SevenNet-0 (machine-learned potential) predicts that Mn2Ge (space group No. 194) (+0.5% isotropic strain within the (0001) plane) has a lowest Γ-point phonon frequency excluding acoustic modes (imaginary reported as negative) of -101.7 cm⁻¹. DFT (PBEsol) gives Ga2In3P2Sb3 (space group No. 160) (lattice parameters set to In3Al2P2Sb3 values) a lowest Γ-point phonon frequency excluding acoustic modes (imaginary reported as negative) of 25.71 cm⁻¹. r²SCAN+D3(BJ)-ATM predicts that CsSrCO3F (space group P-6m2) (-0.75% biaxial strain in the (11-20) plane) has a lowest Γ-point phonon frequency excluding acoustic modes (imaginary reported as negative) of 92.46 cm⁻¹, an average electronic part of the relative permittivity of 2.469 and a zero-frequency electronic refractive index (directional average) of 1.571. SevenNet-l3i5 (machine-learned potential) predicts that HfTa2NbC4 (space group P4/mmm) has a lowest Γ-point phonon frequency excluding acoustic modes (imaginary reported as negative) of 94.02 cm⁻¹. MACE-MPA-0 (machine-learned potential) predicts that CrB-type yttrium monosilicide has a lowest Γ-point phonon frequency excluding acoustic modes (imaginary reported as negative) of 133.5 cm⁻¹. DFT (PBEsol) gives Mg2Cs2PSb (space group No. 99) a lowest Γ-point phonon frequency excluding acoustic modes (imaginary reported as negative) of 52.96 cm⁻¹. DFT-LDA predicts that Au2Bi2O2SSe (space group P4mm) has a lowest Γ-point phonon frequency excluding acoustic modes (imaginary reported as negative) of -87.68 cm⁻¹. DFT (PBEsol) gives Ga4BAs5 (space group No. 82) a lowest Γ-point phonon frequency excluding acoustic modes (imaginary reported as negative) of 94.46 cm⁻¹. PET-OMat-S (machine-learned potential) gives omega-zirconium a lowest Γ-point phonon frequency excluding acoustic modes (imaginary reported as negative) of 84.52 cm⁻¹. DFT (PBEsol) gives CaMo2O5 (space group P21/m) (+1.5% biaxial strain in the (100) plane) (remark: doubtful: it relaxed to a cell whose proportions differ from the given one's by over 8%) a lowest Γ-point phonon frequency excluding acoustic modes (imaginary reported as negative) of 50.04 cm⁻¹. PET-OMAD-S (machine-learned potential) gives CoNb2 (space group No. 140) (-3% isotropic strain within the (110) plane) a lowest Γ-point phonon frequency excluding acoustic modes (imaginary reported as negative) of 123.9 cm⁻¹. MACE-MPA-0 (machine-learned potential) gives NaNbO3 (space group P4mm) a lowest Γ-point phonon frequency excluding acoustic modes (imaginary reported as negative) of 101.0 cm⁻¹. DFT (PBEsol) predicts that Y5AsSb4 (space group No. 139) has a lowest Γ-point phonon frequency excluding acoustic modes (imaginary reported as negative) of 38.21 cm⁻¹. DFT (PBEsol) gives PdTaGe2 (space group No. 129) a lowest Γ-point phonon frequency excluding acoustic modes (imaginary reported as negative) of 81.28 cm⁻¹, a phonon-limited basal-plane resistivity at room temperature of 43.05 uOhm cm, a ρph(300 K) along c of 101.6 uOhm cm, an electron-phonon coupling constant λ of 0.446 and an electronic mean free path at room temperature of 5.073 nm. PET-MAD-S 1.6 (machine-learned potential) predicts that ZnPdLaGe2 (space group No. 119) (-2% isotropic strain within the (110) plane) has a lowest Γ-point phonon frequency excluding acoustic modes (imaginary reported as negative) of 20.40 cm⁻¹. GFN1-xTB (tight binding) predicts that GeSi5C5Sn (space group P3m1) has a lowest Γ-point phonon frequency excluding acoustic modes (imaginary reported as negative) of 67.80 cm⁻¹. DFT (PBEsol) predicts that InBiF4 (space group No. 15) (lattice parameters set to LuInF4 values) has a lowest Γ-point phonon frequency excluding acoustic modes (imaginary reported as negative) of -59.36 cm⁻¹. MACE-MPA-0 (machine-learned potential) gives CdZnSn2O6 (space group R3) a lowest Γ-point phonon frequency excluding acoustic modes (imaginary reported as negative) of 101.1 cm⁻¹. DFT (r2SCAN) gives SnGaKS4 (space group No. 82) ((001) plane strained biaxially by +1.5%, remaining dimensions unchanged) a lowest Γ-point phonon frequency excluding acoustic modes (imaginary reported as negative) of 72.71 cm⁻¹, an average electronic part of the relative permittivity of 4.362, a zero-frequency electronic refractive index (directional average) of 2.088 and a signed birefringence (nε − nω) of -0.055. SevenNet-0 (machine-learned potential) predicts that orthorhombic platinum monogermanide has a lowest Γ-point phonon frequency excluding acoustic modes (imaginary reported as negative) of 15.07 cm⁻¹. DFT (r2SCAN) predicts that Ga2AlAsSb2 (space group I-4m2) (-1% uniaxial strain along [110]) has a lowest Γ-point phonon frequency excluding acoustic modes (imaginary reported as negative) of 48.45 cm⁻¹. DFT-LDA gives AgGa2SbTe2 (space group I-4m2) a lowest Γ-point phonon frequency excluding acoustic modes (imaginary reported as negative) of 34.96 cm⁻¹. PET-MAD-S 1.6 (machine-learned potential) gives W4MoC4 (space group I4/m) a lowest Γ-point phonon frequency excluding acoustic modes (imaginary reported as negative) of 93.63 cm⁻¹. DFT (r2SCAN) gives 15R-silicon carbide (at 15 GPa) a lowest Γ-point phonon frequency excluding acoustic modes (imaginary reported as negative) of 171.2 cm⁻¹, an average electronic part of the relative permittivity of 6.479, a zero-frequency electronic refractive index (directional average) of 2.545 and a signed birefringence (nε − nω) of 0.045. In experiments on SiC (15-layer polytype, R3m), the size of the birefringence is 0.0474 (doped, at 584 nm, interference fringes in a prism). In experiments on SiC (15R, R3m) at ambient pressure, the electronic permittivity is 6.52 (in the basal plane, 300 K) and the refractive index is 2.65 (in the basal plane).